PBE run on CsCl-type HgMn finished: magnetic moment = 0.00 μB/atom
r2SCAN run on Ti₂WSi₂Ge₄ [C2, No. 5] finished: lattice constant a = 4.826 Å, lattice constant b = 8.373 Å, lattice constant c = 6.624 Å, density = 7.770 g/cm³, mean distance to the nearest neighbour = 2.592 Å, β of the conventional cell = 90.17 °
PBEsol run on SrPt₂BiP [I4mm, No. 107] finished: computed band gap = 0.00 eV
r2SCAN run on V6CN2 [P312] (remark: doubtful: it includes the strain energy of another functional's geometry) finished: formation energy = -0.94 eV/atom
PBE+D3(BJ) run on Bi₈Te₉ [R-3m, No. 166] finished: volume = 33.7 Å³/atom [expt.: volume = 34.02 Å³/atom (diffraction)]
SevenNet-l3i5 (machine-learned potential) run on MgCdZn2O4 [Pm], +3% shear strain between [100] and [010] finished: energy relative to the unstrained cell = 1.175 meV/atom, shear stress = 0.934 GPa
PBE run on In₃GaSe₃S, nanosheet (remark: doubtful) finished: ionization potential = 5.91 eV
AM05 run on GeTiO₃ [P4mm, No. 99] finished: hole mass (harmonic mean over directions) = 0.645 m_e
r2SCAN run on InGaP2 [P3m1] finished: computed smallest direct gap = 0.971 eV [expt.: Ga0.5In0.5P (alloy, F-43m): band gap = 1.98 eV]
PET-OMat-S (machine-learned potential) run on Cd5Se4Te [C2/m] finished: shear modulus (Hill average) = 26.11 GPa, Young's modulus (Hill average) = 67.22 GPa
PBE+D3(BJ) run on Mo₂S₃Se [P3m1, No. 156], uniaxial strain ∥ [1-100]: +2.4% (remark: doubtful) finished: electron effective mass = 0.65 m_e
WC run on BaGeF6 [R-3m], +1.6% biaxial strain in the (0001) plane finished: lowest optical phonon at the zone centre (negative if imaginary) = -38.00 cm⁻¹
PBEsol run on LaMn₄Al₈ [I4/mmm, No. 139], -1.5% (001) biaxial strain finished: lattice constant a = 8.707 Å, lattice constant c = 5.165 Å, density = 4.873 g/cm³, mean distance to the nearest neighbour = 2.607 Å, shortest distance from La to its first shell of neighbours = 2.971 Å, longest distance from La to its first shell of neighbours = 3.338 Å [expt.: unstrained LaMn4Al8 (ThMn12 type, I4/mmm): a = 9.02, c = 5.16 Å]
r2SCAN run on HfZr3Au6In6 [I-42m], -0.8% biaxial strain in the (001) plane (remark: doubtful) finished: energy relative to the unstrained cell = 1.335 meV/atom
LDA run on CsPb₂Br₅ [I4/mcm, No. 140] finished: computed band gap = 2.85 eV [expt.: optical gap = 3.26 eV (tetragonal, powder, UV-visible absorption spectroscopy)]
PBEsol run on BaSrHfZrO6 [P42/m], on the lattice of BaSrZrTiO6 finished: mean distance to the nearest neighbour = 2.147 Å, mean distance from the Hf site to its 6 nearest neighbours = 2.038 Å